{"compound": "Cu5Sn3", "space_group": "P-6m2, no. 187", "method": "PBE", "density [g/cm³]": 8.032, "mean distance to the nearest neighbour [Å]": 2.618, "lattice constant a [Å]": 4.362, "lattice constant c [Å]": 8.453, "mean distance from the Sn site to its first shell of neighbours [Å]": 2.859}
{"compound": "Cd4Hg2SSe5", "space_group": "P3m1, no. 156", "system": "ε_biax = +0.8% in the (11-20) plane", "method": "PBE+D3(BJ)", "volume [Å³/atom]": 28.5}
{"compound": "ordered GeSe0.5Te0.5", "system": "two-dimensional crystal, biaxial strain ε_∥ = +1.5%", "method": "LDA", "computed band gap [eV]": 0.51}
{"compound": "β-SiC", "system": "+1.2% [001] uniaxial strain", "lab value": "unstrained SiC (zincblende, F-43m): electron mass = 0.31 m_e", "method": "GLLB-SC", "mean electron effective mass [m_e]": 0.30}
{"compound": "ordered Sn0.5Si0.5O2", "space_group": "C2, no. 5", "method": "LDA", "mean electron effective mass [m_e]": 0.62}
{"compound": "LaFe2", "space_group": "Fd-3m, no. 227", "system": "FM ordering", "method": "LDA", "remark": "doubtful: it includes the strain energy of another functional's geometry", "formation energy [eV/atom]": 0.07}
{"compound": "RuFe5Pt2", "space_group": "Cmmm", "method": "MACE-MPA-0 (machine-learned potential)", "volume [Å³/atom]": 13.3}
{"compound": "Ba3TiO5", "space_group": "I4/mcm, no. 140", "method": "PBE", "remark": "doubtful", "hole mass (harmonic mean over directions) [m_e]": 1.318}
{"compound": "BaAl4", "space_group": "I4/mmm, no. 139", "system": "ε_biax = -4.5% in the (100) plane", "method": "PBE", "volume [Å³/atom]": 22.4}
{"compound": "ordered RuGe0.25Si0.75", "space_group": "R3, no. 146", "method": "PBEsol", "remark": "without LO-TO splitting", "highest zone-center phonon frequency [cm-1]": 437}
{"compound": "ScMg2Se3F", "space_group": "P-6m2, no. 187", "system": "ε_biax = -3% in the (0001) plane", "method": "CHGNet 0.3.0 (machine-learned potential)", "volume [Å³/atom]": 18.5}
{"compound": "LiInO2", "space_group": "P4/mmm, no. 123", "system": "pressurized to 20 GPa", "method": "rev-vdW-DF2", "volume [Å³/atom]": 9.3}
{"compound": "3C-GaP", "system": "with the lattice vectors of AlP", "lab value": "unstrained GaP (cubic, F-43m): static permittivity = 11.1", "method": "PBEsol", "static dielectric constant": 12.9}
{"compound": "LaCrGe3", "space_group": "P63/mmc", "lab value": "volume = 19.20 Å³/atom (295 K, diffraction)", "method": "PBE", "volume [Å³/atom]": 19.2}
{"compound": "YSc6N7", "space_group": "C2/m, no. 12", "system": "ε_biax = +1% in the (010) plane", "method": "PBEsol", "energy relative to the unstrained cell [meV/atom]": 3.160, "mean in-plane stress, positive in tension [GPa]": 4.492}
{"compound": "WTe2", "system": "two-dimensional crystal", "method": "revPBE", "remark": "without LO-TO splitting", "highest zone-center phonon frequency [cm-1]": 237}
{"compound": "delafossite LuAgO2", "method": "PET-OMat-S (machine-learned potential)", "remark": "without LO-TO splitting", "highest zone-center phonon frequency [cm-1]": 599}
{"compound": "ordered MgGa0.5Al1.5O4", "space_group": "C2/m, no. 12", "system": "ε_biax = -2.4% in the (100) plane", "method": "LDA", "remark": "doubtful", "hole mass (harmonic mean over directions) [m_e]": 2.017}
{"compound": "Li5AgCl6", "space_group": "C2/m, no. 12", "method": "vdW-DF-C09", "computed smallest direct gap [eV]": 3.929}
{"compound": "Ga4PAsSb2", "space_group": "I-4", "method": "PET-OMat-S (machine-learned potential)", "volume [Å³/atom]": 25.9}
{"compound": "ordered In0.5Ga0.5Se", "system": "two-dimensional crystal, +3.2% uniaxial strain along the shortest lattice vector, other dimensions fixed", "method": "PBEsol", "remark": "doubtful", "ionization energy [eV]": 5.82}
{"compound": "MgO", "space_group": "P4_2/mnm, no. 136", "system": "-2% [001] uniaxial strain", "method": "SevenNet-l3i5+D3(BJ) (machine-learned potential)", "energy relative to the unstrained cell [meV/atom]": 1.799, "uniaxial stress, positive in tension [GPa]": -2.338}
{"compound": "ordered W0.5Mo0.5S3", "space_group": "P4mm, no. 99", "method": "vdW-DF-cx", "remark": "doubtful: it relaxed to a cell whose proportions differ from the given one's by over 8%", "lowest optical phonon at the zone centre (negative if imaginary) [cm⁻¹]": -96.69}
{"compound": "Mn2AlB2 MAB phase", "method": "PBE", "net magnetic moment [μB/atom]": 0.15}